Simulation summary

1. ordered SrHf0.5Zr0.5O3 in Pmm2, No. 25: PBEsol (remark: doubtful) orientationally averaged effective hole mass (harmonic average) 1.370 m0
2. ordered Zr0.75Ti0.25O2 in Amm2, No. 38: rigid-ion Morse (force field) (remark: doubtful) volume per atom 10.8 Å3/atom
3. In3Cu5O4 in Cm, No. 8: PBEsol (remark: doubtful) mean density of states in a window of roughly ±0.4 eV centred on E_F 0.200 states/eV per atom
4. CoPd3Cu2Sn6 in P-3m1: WC mean density of states in a window of roughly ±0.4 eV centred on E_F 0.498 states/eV per atom
5. Sc2CS in R3m, No. 160: GW (G₀W₀@PBE) calculated band gap 1.28 eV
6. hexagonal tungsten silicide, (0001) in-plane biaxial strain of -1.2%: PBE out-of-plane strain normal to (0001) 0.875 %
7. SrTiO3 (strontium titanium trioxide) in Amm2, No. 38, +3% uniaxial deformation along [001]: r2SCAN volume per atom 12.2 Å3/atom; vs experiment: unstrained SrTiO3 (Pm-3m): volume = 11.85 Å³/atom (diffraction)
8. ordered Cd0.5Zn0.5Al2O4 in F-43m, No. 216: MS2 (remark: doubtful) orientationally averaged effective hole mass (harmonic average) 0.887 m0